Simulation summary

Within DFT (PBE), monoclinic intermetallic W3Mo2 (C2/m) is found to have a lattice constant a of 13.11 Å, a lattice constant b of 4.489 Å, a lattice constant c of 2.752 Å, a density of 15.40 g/cm³, a mean distance to the nearest neighbour of 2.749 Å and a β of the conventional cell of 98.03 °.

monoclinic gold mercury lead phosphide AuHgPbP2 (Cm) was studied in DFT (PBEsol), where its lattice constant a equals 11.29 Å, its lattice constant b equals 3.235 Å, its lattice constant c equals 12.55 Å, its density equals 10.08 g/cm³, its mean distance to the nearest neighbour equals 2.500 Å and its β of the conventional cell equals 106.6 °.

Within r²SCAN+rVV10, orthorhombic titanium molybdenum tantalum sulfide TiMo2TaS8 (Pmm2) is found to have a lattice constant a of 3.243 Å, a lattice constant b of 12.24 Å, a lattice constant c of 5.666 Å, a density of 5.001 g/cm³ and a mean distance to the nearest neighbour of 2.415 Å.

Within DFT (PBEsol), HfTiMo2 (P2/m) (at 1.5 GPa) is found to have a lattice constant a of 2.867 Å, a lattice constant b of 4.333 Å, a lattice constant c of 5.350 Å, a density of 10.56 g/cm³, a mean distance to the nearest neighbour of 2.683 Å and a shortest distance from Hf to its first shell of neighbours of 2.723 Å.

Within DFT (PBEsol), trigonal AsGaInP (P3m1) (+2.4% biaxial strain in the (0001) plane) is found to have a lattice constant a of 4.154 Å, a lattice constant c of 6.669 Å, a density of 4.840 g/cm³, a mean distance to the nearest neighbour of 2.490 Å, a shortest distance from As to its first shell of neighbours of 2.457 Å and a longest distance from As to its first shell of neighbours of 2.590 Å.

In experiments on MoAl5 (P6322), a = 4.912, c = 8.86 Å (diffraction). In experiments on MoAl5 (phase not stated), the density is 3.981 g/cm³ (X-ray). Within r2SCAN meta-GGA, hexagonal intermetallic MoAl5 (P6_322) is found to have a lattice constant a of 4.870 Å, a lattice constant c of 8.825 Å, a density of 4.231 g/cm³, a mean distance to the nearest neighbour of 2.736 Å, a shortest distance from Mo to its first shell of neighbours of 2.734 Å and a longest distance from Mo to its first shell of neighbours of 2.811 Å.

Within DFT (PBEsol), monoclinic intermetallic RuCuAl4 (P2_1/m) (-3% uniaxial strain along [001]) is found to have a lattice constant a of 4.158 Å, a lattice constant b of 5.690 Å, a lattice constant c of 8.029 Å, a density of 4.772 g/cm³, a mean distance to the nearest neighbour of 2.460 Å and a shortest distance from Al to its first shell of neighbours of 2.450 Å.

InAlPSb (Pmm2) (at 2 GPa) was studied in DFT (PBEsol), where its lattice constant a equals 5.207 Å, its lattice constant b equals 5.182 Å, its lattice constant c equals 3.118 Å, its density equals 5.813 g/cm³, its mean distance to the nearest neighbour equals 2.679 Å and its shortest distance from In to its first shell of neighbours equals 2.650 Å.

Ni2GeSi (Pmn21) was studied in DFT (PBEsol), where its lattice constant a equals 3.372 Å, its lattice constant b equals 5.251 Å, its lattice constant c equals 5.634 Å, its density equals 7.262 g/cm³ and its mean distance to the nearest neighbour equals 2.295 Å.

hexagonal Ge3Si (P6_3mc) was studied in DFT (PBEsol), where its lattice constant a equals 3.964 Å, its lattice constant c equals 13.02 Å, its density equals 4.610 g/cm³ and its mean distance to the nearest neighbour equals 2.426 Å.

Within r2SCAN meta-GGA, WMoN2 (Imm2) (+1.6% biaxial strain in the (010) plane) is found to have a lattice constant a of 2.897 Å, a lattice constant b of 11.33 Å, a lattice constant c of 5.030 Å, a density of 12.38 g/cm³, a mean distance to the nearest neighbour of 2.168 Å and a shortest distance from Mo to its first shell of neighbours of 2.171 Å.

Experimentally, CaH2 (Pnma) has a = 5.995, b = 3.598, c = 6.806 Å (293 K, diffraction, on the paper's own axes) and a density of 1.9 g/cm³ (orthorhombic, calculated from unit cell). cotunnite-type CaH2 (Pnma) was studied in DFT (PBEsol), where its lattice constant a equals 5.808 Å, its lattice constant b equals 3.532 Å, its lattice constant c equals 6.682 Å, its density equals 2.040 g/cm³ and its mean distance to the nearest neighbour equals 2.269 Å.

Within PBE+U, Tl2Ti3VO9 (C2/m) is found to have a lattice constant a of 20.30 Å, a lattice constant b of 3.827 Å, a lattice constant c of 12.13 Å and a β of the conventional cell of 110.8 °.

Experimentally, CrFeO3 (R-3c) has a density of 5 g/cm³. rhombohedral chromium iron oxide CrFeO3 (R32) was studied in DFT (PBE), where its lattice constant a equals 5.024 Å, its lattice constant c equals 13.69 Å, its density equals 5.187 g/cm³ and its mean distance to the nearest neighbour equals 1.957 Å.

In the lab, In2Ge2O7 (C2/m) shows a = 6.647, b = 8.773, c = 4.918 Å (300 K, X-ray diffraction, on the paper's own axes). thortveitite-type In2Ge2O7 (C2/m) (at 6 GPa) was studied in DFT (PBE), where its lattice constant a equals 6.670 Å, its lattice constant b equals 8.788 Å, its lattice constant c equals 4.958 Å, its density equals 5.681 g/cm³, its mean distance to the nearest neighbour equals 1.831 Å and its shortest distance from Ge to its first shell of neighbours equals 1.750 Å.

KSrHfBiO6 (F-43m) (+1.5% biaxial strain in the (111) plane) was studied in DFT (PBE), where its lattice constant a equals 8.403 Å, its density equals 6.833 g/cm³, its mean distance to the nearest neighbour equals 2.249 Å, its shortest distance from Sr to its first shell of neighbours equals 2.884 Å, its longest distance from Sr to its first shell of neighbours equals 3.008 Å and its strain normal to the (111) plane equals -1.084 %.

Within PBE+D3(BJ), triclinic Br5Cl3Zr2 (P1) (-2.4% biaxial strain in the (010) plane) is found to have a lattice constant a of 6.216 Å, a lattice constant b of 6.527 Å, a lattice constant c of 7.576 Å, a density of 3.854 g/cm³, a mean distance to the nearest neighbour of 2.485 Å and a shortest distance from Cl to its first shell of neighbours of 2.331 Å.

Within DFT (PBE), monoclinic Ge3MoSi5W3 (Cm) is found to have a lattice constant a of 8.021 Å, a lattice constant b of 4.626 Å, a lattice constant c of 9.263 Å, a density of 9.718 g/cm³, a mean distance to the nearest neighbour of 2.625 Å and a β of the conventional cell of 90.04 °.

monoclinic O6Si2Sn (C2/c) (-1% biaxial strain in the (100) plane) was studied in DFT (PBEsol), where its lattice constant a equals 9.777 Å, its lattice constant b equals 8.852 Å, its lattice constant c equals 5.324 Å, its density equals 4.136 g/cm³, its mean distance to the nearest neighbour equals 1.666 Å and its shortest distance from O to its first shell of neighbours equals 1.607 Å.

monoclinic hafnium molybdenum oxide HfMoO5 (Pm) (-1.5% uniaxial strain along [100]) was studied in DFT (PBE), where its lattice constant a equals 3.905 Å, its lattice constant b equals 3.799 Å, its lattice constant c equals 6.609 Å, its density equals 6.078 g/cm³, its mean distance to the nearest neighbour equals 1.891 Å and its shortest distance from O to its first shell of neighbours equals 1.771 Å.

Within DFT (PBEsol), SrPbTi2O6 (I-42m) (+0.5% biaxial strain in the (001) plane) is found to have a lattice constant a of 5.545 Å, a lattice constant c of 7.810 Å, a density of 6.729 g/cm³, a mean distance to the nearest neighbour of 2.101 Å, a shortest distance from Sr to its first shell of neighbours of 2.668 Å and a longest distance from Sr to its first shell of neighbours of 2.869 Å.

Within DFT (PBEsol), rhombohedral C2NbSi (R3m) is found to have a lattice constant a of 3.185 Å, a lattice constant c of 16.59 Å, a density of 4.957 g/cm³ and a mean distance to the nearest neighbour of 1.954 Å.

Within PBE+D3(BJ), HgPBr (Cm) (-1.5% biaxial strain in the (001) plane) is found to have a lattice constant a of 7.511 Å, a lattice constant b of 4.316 Å, a lattice constant c of 5.743 Å, a density of 6.191 g/cm³, a mean distance to the nearest neighbour of 2.377 Å and a shortest distance from Hg to its first shell of neighbours of 2.511 Å.

orthorhombic hafnium zirconium nitride Hf3ZrN2 (Amm2) (-2% biaxial strain in the (001) plane) was studied in DFT (PBE), where its lattice constant a equals 3.206 Å, its lattice constant b equals 7.413 Å, its lattice constant c equals 7.716 Å, its density equals 11.86 g/cm³, its mean distance to the nearest neighbour equals 2.215 Å and its shortest distance from Hf to its first shell of neighbours equals 2.191 Å.